{"formula": "monoclinic ordered Cs1.25Rb0.75Te", "sg": "Pm, monoclinic", "xc": "WC", "remark": "doubtful: it includes the strain energy of another functional's geometry", "E_mix (ref. Cs2Te and Rb2Te, both Pnma) [meV atom⁻¹]": -0.681}
{"formula": "hexagonal Rh5W", "sg": "P-62m, hexagonal", "xc": "PBEsol+DMFT", "largest persistent d-electron local moment in the paramagnet [μ_B]": 0.101, "maximum short-time (τ = 0) d-shell moment [μ_B]": 1.295, "quasi-particle mass in units of the bare band mass": 1.177}
{"formula": "tetragonal Tl2PBi", "sg": "I-42d, tetragonal", "case": "constrained to the In2PBi lattice", "xc": "AM05", "calculated band gap Eg [eV]": 0.00}
{"formula": "Ca3BPO3", "sg": "P63/mmc", "xc": "LDA", "ΔHf [eV per atom]": -2.57}
{"formula": "tetragonal Al2SrS4", "sg": "I422, tetragonal", "xc": "WC", "volume [Å3/atom]": 22.7}
{"formula": "triclinic AlTlZnSe3Te", "sg": "P1, triclinic", "case": "under biaxial strain of -1.5% in the (001) plane", "xc": "GW (G₀W₀@r²SCAN)", "calculated band gap Eg [eV]": 1.44}
{"formula": "monoclinic WCa3O6", "sg": "C2/m, monoclinic", "case": "-1.5% uniaxial strain parallel to [100]", "xc": "r2SCAN", "longest O–X distance (X = first-shell neighbor) [Å]": 1.925, "mean transverse strain ε_trans [%]": 0.334}
{"formula": "orthorhombic CrCuO2", "sg": "Cmcm, orthorhombic", "case": "+3% uniaxial strain parallel to [100]", "xc": "PBEsol", "highest Γ-point phonon frequency of the simulation cell [1/cm]": 719.0, "maximum local spin moment [μ_B]": 2.411, "strain energy [meV atom⁻¹]": 5.907, "uniaxial tensile stress (negative in compression) [GPa]": 6.005, "lab value": "unstrained CrCuO2 (R-3m): ordered moment 2.8 μB (single crystal, for Cr, 5 K, neutron diffraction)"}
{"formula": "cubic ordered Mg0.25Zn0.75S", "sg": "P-43m, cubic", "case": "constrained to the Zn3CdS4 lattice", "xc": "r2SCAN", "static k value": 8.3}
{"formula": "L21 VGaFe2", "case": "under biaxial strain of -2.25% in the (001) plane, other dimensions fixed", "xc": "r2SCAN", "remark": "doubtful", "strain energy [meV atom⁻¹]": 22.12}
{"formula": "triclinic CuGeF6", "sg": "P-1, triclinic", "case": "under biaxial strain of -1% in the (001) plane", "xc": "r2SCAN", "lowest zone-center optical phonon frequency (negative if imaginary) [1/cm]": 123.6}
{"formula": "trigonal Na6OTe2", "sg": "P-3m1, trigonal", "xc": "PBEsol+D4", "remark": "without LO-TO splitting", "highest optical phonon frequency at Γ [1/cm]": 370}
{"formula": "orthorhombic MoHfGe2", "sg": "Imm2, orthorhombic", "xc": "HSE03", "calculated band gap Eg [eV]": 0.00}
{"formula": "β-PbO", "sg": "Pbcm", "case": "+1% biaxial strain in the (100) plane", "xc": "r²SCAN+rVV10", "longest O–X distance (X = first-shell neighbor) [Å]": 2.483, "lattice strain perpendicular to the (100) planes [%]": -0.531}
{"formula": "trigonal V2HfS4Se2", "sg": "P-3m1, trigonal", "case": "constrained to the TiV2S4Se2 lattice", "xc": "rVV10", "lowest zone-center optical phonon frequency (negative if imaginary) [1/cm]": 27.62}
{"formula": "MgCd3O4", "sg": "P-43m", "xc": "HISS", "remark": "without LO-TO splitting", "highest optical phonon frequency at Γ [1/cm]": 520}
{"formula": "MgCd2SeTe2", "sg": "Cm", "case": "at 8 GPa", "xc": "GW (G₀W₀@r²SCAN)", "calculated band gap Eg [eV]": 2.67}
{"formula": "wolframite-type ScNbO4", "sg": "P2/c", "xc": "r2SCAN", "static k value": 25.1}
{"formula": "Be2Nb", "sg": "P6/mmm", "xc": "r2SCAN", "mean density of states in a window of roughly ±0.2 eV centred on EF [states/eV per atom]": 0.351, "mean magnitude of the group velocity on the Fermi surface [10⁵ m/s]": 5.145, "Drude ħω_p (rms average over x, y and z) [eV]": 4.803, "intraband plasma frequency ωp (E ∥ ab) [eV]": 3.305, "Drude plasma energy ħω_p along the c axis [eV]": 6.882, "⟨ρλ⟩ (orientational average) [10⁻¹⁶ Ω m²]": 11.96}
{"formula": "Cu2ZnCdV2O8", "sg": "C2/m", "case": "+3% biaxial strain in the (001) plane", "xc": "r2SCAN", "lowest zone-center optical phonon frequency (negative if imaginary) [1/cm]": -38.73, "average high-frequency dielectric constant": 5.852, "n∞ (orientational average)": 2.419}
{"formula": "orthorhombic AlIrCoTa", "sg": "Pmmm, orthorhombic", "case": "constrained to the TaRuIrAl lattice", "xc": "r2SCAN", "mean density of states in a window of roughly ±0.2 eV centred on EF [states/eV per atom]": 0.358, "mean magnitude of the group velocity on the Fermi surface [10⁵ m/s]": 5.207, "spin polarisation near the Fermi level [%]": 55.96, "maximum local spin moment [μ_B]": 1.579}
{"formula": "SrAl2C2", "sg": "P-3m1", "case": "+2.4% biaxial strain in the (0001) plane", "xc": "WC", "calculated direct gap Eg,dir [eV]": 1.363}
{"formula": "monoclinic ordered Rb2Se0.5S2.5", "sg": "Cm, monoclinic", "xc": "PET-MAD-S 1.6 (machine-learned potential)", "volume [Å3/atom]": 31.0}
{"formula": "akimotoite (MgSiO3)", "case": "+1.5% uniaxial strain parallel to [1-100]", "xc": "M06", "calculated direct gap Eg,dir [eV]": 9.116, "lab value": "unstrained MgSiO3 (enstatite, Pbca): band gap 8.8 eV (300 K, normal-incidence specular reflectance)"}